First-principles data

According to GGA-PBEsol, BaMgN$_{12}$ [No. 22] has a relative permittivity ε$_{r}$ (electronic contribution, averaged over directions) of 3.206 and a long-wavelength refractive index n$_{∞}$ averaged over polarisation directions of 1.790.

At the SevenNet-l3i5 (machine-learned potential) level, InAl5As3Sb3 [P3m1] shows a lowest optical-branch frequency at the BZ center (negative for an imaginary mode) of 29.62 cm^-1.

At the HSE level, Cs$_{2}$SrMg$_{2}$S$_{4}$ [No. 12] (-1.6% isotropic strain within the (001) plane) shows a lowest optical-branch frequency at the BZ center (negative for an imaginary mode) of 37.78 cm^-1.

At the PBEsol on HSE06 bands + SOC level, Al$_{4}$C$_{2}$SSe [No. 82] shows an orientation-averaged electron mobility at 300 K of 450.7 cm²/(V s), a basal-plane electron mobility at 300 K of 513.6 cm²/(V s), an electron mobility along the c axis at 300 K of 325.0 cm²/(V s), a directionally averaged hole mobility at 300 K of 60.53 cm²/(V s), a μ$_{h}$ (⊥ c, 300 K) of 64.54 cm²/(V s) and a hole mobility along the c axis at 300 K of 52.51 cm²/(V s).

According to GGA-PBEsol, SrIn$_{2}$S$_{2}$Se$_{2}$ [No. 66] has a heat of formation of -1.03 eV atom⁻¹.

According to r2SCAN+D3(BJ), Mo3S2SeTe3 [Cm] (at 2 GPa) has a volume per atom of 21.1 Å^3/atom.

At the PET-MAD-S 1.6 (machine-learned potential) level, zinc silicon arsenide [No. 160] (+1% isotropic strain within the (11$\bar{2}$0) plane) shows a strain energy per atom of 1.788 meV per atom and a direction-averaged in-plane stress σ$_{ip}$ (positive for tension) of 1.291 GPa.

At the LDA level, cadmium bromide [No. 166] shows a volume per atom of 25.8 Å^3/atom.

According to GGA-PBEsol, Li$_{2}$B$_{2}$STe$_{2}$Se [No. 5] has a volume per atom of 18.9 Å^3/atom.

At the HSE level, ZrAgZnIn [No. 99] shows a C$_{13}$ of 76.94 GPa, a C$_{33}$ of 120.3 GPa, a C$_{44}$ of 60.35 GPa, a Hill-averaged Poisson ratio of 0.305, a longitudinal wave velocity of the polycrystalline aggregate of 4.243 km s⁻¹ and a transverse wave speed c$_{T}$ in a polycrystalline solid of 2.245 km s⁻¹.

According to HSE, Zr$_{2}$N$_{2}$Te [No. 194] (-1% isotropic strain within the (0001) plane) has a computed bandgap energy of 0.00 eV.

At the MS-B86bl level, alpha-Ti [P63/mmc] shows a volume per atom of 17.4 Å^3/atom. In the lab, Ti (P63/mmc) shows a volume of 17.66 Å³/atom (diffraction).

At the GW (G0W0@r2SCAN) level, BaSr$_{5}$Si$_{2}$O$_{10}$ [No. 42] (-1.2% isotropic strain within the (001) plane) shows a computed bandgap energy of 5.68 eV.

According to r²SCAN, Ti$_{2}$Li [No. 139] has a volume per atom of 18.5 Å^3/atom.

At the BEEF-vdW level, CdGe$_{2}$As$_{2}$ [No. 166] shows a volume per atom of 22.7 Å^3/atom.

At the GGA-PBEsol level, barium aluminum tantalate [No. 225] shows a volume per atom of 12.6 Å^3/atom.

At the GW (G0W0@PBEsol) level, TaIrSi [No. 216] shows a computed bandgap energy of 1.12 eV.

According to HSE06+D3(BJ), TePI [No. 156] (lattice fixed to that of TeAsI) has a computed bandgap energy of 1.14 eV.

According to r²SCAN, ilmenite-type sodium manganese trichloride (remark: without LO-TO splitting) has a highest optical phonon frequency at Γ of 242 cm^-1.

At the r²SCAN level, SnGe$_{12}$Si$_{3}$ [No. 156] shows a heat of formation of 0.04 eV atom⁻¹.

At the MACE-MPA-0 (machine-learned potential) level, Nb3V3C5N [P4/mmm] shows a bulk modulus K of 287 GPa.

According to r²SCAN, Hf$_{2}$As$_{2}$Se [No. 164] has a heat of formation of -0.75 eV atom⁻¹.

According to rMS-RPBEl, Pd2In3 [P-3m1] has a computed bandgap energy of 0.00 eV.

At the HSE level, SrTl2Sb2 [R-3m] shows a DOS near E$_{F}$ (about ±0.2 eV) of 0.090 states/eV per atom.

According to GGA-PBEsol, ScCo$_{4}$Zn [No. 216] (+4.5% [111] uniaxial strain, lateral dimensions fixed) has a magnetization M of 0.78 μ_B/atom.

According to HSE, Ga$_{2}$S$_{2}$Te [No. 9] has a lowest optical-branch frequency at the BZ center (negative for an imaginary mode) of 55.85 cm^-1.

At the rVV10 level, LaLu$_{2}$F$_{3}$At$_{6}$ [No. 8] shows a lowest optical-branch frequency at the BZ center (negative for an imaginary mode) of 47.18 cm^-1.

According to GGA-PBEsol, Cu$_{2}$ZnSiSeSTe$_{2}$ [No. 8] has a highest Gamma-point phonon wavenumber of the calculated cell of 414.4 cm^-1 and a formation energy referenced to the Fmm2 phases of Cu$_{2}$ZnSiS$_{2}$Te$_{2}$ and Cu$_{2}$ZnSiSe$_{2}$Te$_{2}$ of -1.560 meV per atom.

According to r²SCAN, Ti$_{2}$VSi$_{3}$ [No. 38] (-0.8% isotropic strain within the (100) plane) has a lowest optical-branch frequency at the BZ center (negative for an imaginary mode) of 162.6 cm^-1.

At the r²SCAN level, Pd3Sn2S2 [R-3m] shows a DOS near E$_{F}$ (about ±0.2 eV) of 0.392 states/eV per atom.

According to r²SCAN, CTi$_{2}$ [No. 164] has a D$_{calc}$ of 4.492 g/cc, a nearest-neighbor distance averaged over all atoms of 2.113 angstrom, a lattice parameter a of 3.059 angstrom, a c of 4.915 angstrom and a ⟨d$_{NN}$⟩ (Ti site, 3-fold coordination) of 2.113 angstrom.

At the PET-OMat-S (machine-learned potential) level, Ti3Sb [Pm-3n] shows a volume per atom of 17.7 Å^3/atom. When it is measured, the volume is 17.76 Å³/atom (diffraction).